Computed values

With r2SCAN, we obtain for indium antimonide (InSb) (+2.4% uniaxial strain parallel to [110]) a density of 5.515 g/cc, an average distance from each atom to its closest neighbor of 2.841 Å, a minimum first-shell distance around In of 2.841 Å, a maximum distance from In to its first-shell neighbors of 2.859 Å and a mean lateral strain ε_lat of -0.637 %. In the lab, unstrained InSb (F-43m) shows a density of 5.76 g/cm³ (single crystal). Calculations on SiSSe in Ima2 (+2% (010) biaxial strain) with HSE06+D3 yield a maximum distance from Se to its first-shell neighbors of 2.275 Å. Calculations on C49 HfSi2 (4 GPa) with r2SCAN yield a length of lattice vector a of 3.628 Å, a cell length b of 14.37 Å, a c-axis lattice parameter of 3.619 Å, a density of 8.260 g/cc, an average distance from each atom to its closest neighbor of 2.536 Å and a minimum first-shell distance around Hf of 2.666 Å. When HfSi2 (Cmcm) is measured, a = 3.672, b = 14.57, c = 3.641 Å (diffraction, on the paper's own axes). When HfSi2 (Cmcm) at ambient pressure is measured, the density is 7.98 g/cm³ (theoretical (fully dense)). Calculations on NbPd2 intermetallic in Immm (-1% (100) biaxial strain) with r2SCAN yield a density of electronic states g(E) within roughly 0.2 eV on either side of the Fermi level of 0.584 states/eV per atom, a mean Fermi velocity ⟨v_F⟩ of 5.541 10⁵ m/s, an E_strain of 3.438 meV atom⁻¹ and a half-trace of the in-plane stress tensor (compression negative) of -3.409 GPa. With r2SCAN+SOC, we obtain for Ga3BNSb3 in Cm a density of electronic states g(E) within roughly 0.2 eV on either side of the Fermi level of 0.214 states/eV per atom. Calculations on Hf2AuC in R3m with r2SCAN yield a calculated VBM–CBM gap of 0.00 eV. With r2SCAN, we obtain for zinc-blende BeS in F-43m (uniaxial strain ∥ [001]: +2%, transverse dimensions constant) an E_strain of 2.792 meV atom⁻¹ and a uniaxial stress (+ tensile, − compressive) of 3.209 GPa. With CHGNet 0.3.0 (machine-learned potential), we obtain for TiMoGe2Si2 in Amm2 (-1% uniaxial strain along [001]) an atomic volume of 14.9 Å³ per atom.